r²SCAN+rVV10 gives C13H13NO2S [P2_1] a volume of 9 A^3/atom.
r²SCAN+rVV10 shifted to the HSE06 gap gives RbGdBeTe3 (rubidium gadolinium beryllium telluride) [Cmcm] a refractive index n along [100] at λ = 589 nm of 3.13, a RI at 589 nm (along b) of 2.59 and a refractive index along the c axis at 589 nm of 2.86.
r2SCAN gives Cu2ScSe3 [C2/m] an imaginary dielectric function ε_2 (interband only) at 3 eV of 6.6 and an imaginary dielectric function ε_2 (interband only) at 5 eV of 5.2.
HSE06 predicts that NaBeInBr4 (sodium beryllium indium bromide) [P2_1/m] has a theoretical electronic band gap of 4.0 eV.
r²SCAN+U shifted to the HSE06 gap gives PbNi2F6 (lead nickel fluoride) [P-31m] an E_onset (direct absorption, α = 1/μm) of 5.78 eV, a theoretical E_onset − E_g of 0.12 eV, an E_onset (direct absorption, α = 10/μm) of 6.04 eV, an α_dir(589 nm) of 0.00 per μm and a limiting efficiency of a 0.5-micrometre-thick solar cell based on the direct absorption spectrum of 0.0 %.
r2SCAN gives Mg5AgGa2 intermetallic [Pbam] a N_4d(E_F) of Ag in states/(eV·Ag atom) of 0.033, a N_4s(E_F) of Ga in states/(eV·Ga atom) of 0.072 and a N_4p(E_F) of Ga in states/(eV·Ga atom) of 0.66.
r2SCAN gives Cu2Ga2TeS3 [C2] a r²SCAN bandgap excluding SOC of 0.98 eV.
r2SCAN predicts that Ta2WRu intermetallic [Fm-3m] (remark: metallic, and in good metals electrons carry most of the heat) has a bulk modulus divided by modulus of rigidity of 2.07, a v_l of 5.16 km s⁻¹, a transverse speed of sound of 2.80 km s⁻¹, a mean acoustic wave velocity of 3.12 km s⁻¹, a Θ_D of 367 K and a minimum lattice thermal conductivity of 0.93 W m-1 K-1.
HSE06 gives Ca2PtSnO6 (calcium platinum tin oxide) [P2_1/c] a theoretical direct band gap of 2.76 eV, a theoretical electronic band gap E_g with SOC included of 2.70 eV and a theoretical E_g^dir (with SOC) of 2.70 eV.
r2SCAN gives Ra2ScPuO6 (radium scandium plutonium oxide) [Fm-3m] a d_NN(Sc–O) of 2.13 Å, a d_NN(Pu–O) of 2.14 Å and a d_NN(Ra–O) of 3.03 Å.
HSE06 gives Ag6TeF12 [R-3] a theoretical energy gap for one spin direction of 3.91 eV.
r2SCAN gives NaPa(AsO4)2 [I-4m2] an effective mass of conduction electrons within the a–b plane of 18 m0 and a conduction-band effective mass along c of 13 m0.
r2SCAN predicts that BaRuTeO6 [P312] has a largest magnetic moment from the spin density integrated over an atomic sphere of 1.16 μ_B.
r2SCAN predicts that La8Ir3Au3N (lanthanum iridium gold nitride) [R-3m] has an energy width ΔE of the hyperbolic window of 0.00 eV and a mean ε2 over 800–2500 nm (interband only, no Drude term) of 33.
r²SCAN+rVV10 gives La3AlTe6 [Cmc21] a density-of-states mass of conduction electrons of 0.98 m0, an effective density of states in the conduction band at room temperature of 2.4e+19 per cm³, an energy separation to the next conduction band of 0.46 eV, an effective mass (holes) of 0.76 m0, a m_h* (DOS) of 1.1 m0 and an effective density of states in the valence band at room temperature of 2.9e+19 per cm³.
r2SCAN predicts that La3BeVS7 (lanthanum beryllium vanadium sulfide) [P6_3] has a d_NN(Be–S) of 2.10 Å, a d_NN(V–S) of 2.44 Å and a d_NN(La–S) of 2.80 Å.
r2SCAN gives Sr2TiRuO6 (strontium titanium ruthenium oxide) [P4/mmm] (remark: metallic, and in good metals electrons carry most of the heat) a bulk modulus divided by modulus of rigidity of 1.74, a v_l of 7.65 km s⁻¹, a transverse speed of sound of 4.36 km s⁻¹, a mean acoustic wave velocity of 4.85 km s⁻¹, a Θ_D of 630 K and a minimum lattice thermal conductivity of 1.7 W m-1 K-1.
r2SCAN gives Rb3PrPm2O6 (rubidium praseodymium promethium oxide) [C2/m] a d_NN(Pm–O) of 2.40 Å, a d_NN(Pr–O) of 2.44 Å and a d_NN(Rb–O) of 2.93 Å.
r²SCAN+rVV10 gives BaSrMgAsP [Cmc2_1] a bulk elastic modulus of 41 GPa.
r²SCAN+U shifted to the HSE06 gap gives FrMnVF6 (francium manganese vanadium fluoride) [Imma] a refractive index n along [100] at λ = 589 nm of 1.55, a RI at 589 nm (along b) of 1.52 and a refractive index along the c axis at 589 nm of 1.56.
r2SCAN gives Bi3O4At [P4/mmm] a mean net atomic charge of Bi from Bader analysis of 1.87 e, a mean net atomic charge of O from Bader analysis of -1.26 e and a mean net atomic charge of At from Bader analysis of -0.58 e.
r2SCAN predicts that MgNiRh intermetallic [Imma] has a bulk elastic modulus of 154 GPa.
r2SCAN predicts that Sr2Pt4CuAl3 [P-4m2] has a CIELAB lightness of 81, an a* of -1, a CIELAB b* (+ yellow, − blue) of 6 and a CIE 1976 a,b chroma of 6.
r2SCAN gives spinel HgCr2Se4 a fractional change in magnetic moment per fractional change in volume of 0.47 and a bulk modulus B of 72.4 GPa. Experimentally, it has a bulk modulus of 77.7 GPa (powder, high-pressure equation of state).